DFT results

HSE06 hybrid DFT predicts that W3TaSe4Te4 (space group Pmm2, No. 25) has a calculated bandgap energy of 0.00 eV.

HSE06 hybrid DFT predicts that ScZrF6 (space group Fm-3m) has a calculated bandgap energy of 0.00 eV.

DFT (PBEsol) predicts that cubic antiperovskite Ca3GeO (space group Pm-3m, No. 221) ([001] axis strained uniaxially by +1.5%) has a calculated bandgap energy of 0.00 eV. In the lab, Ca3GeO (Imma) shows an optical gap of 0.8 eV (from a Tauc plot for a direct gap, at room temperature, by diffuse reflectance, on a pressed powder).

HSE06 hybrid DFT gives Cu2CdSiS2Se2 (space group Fmm2, No. 42) (at 1 GPa) a calculated bandgap energy of 1.94 eV.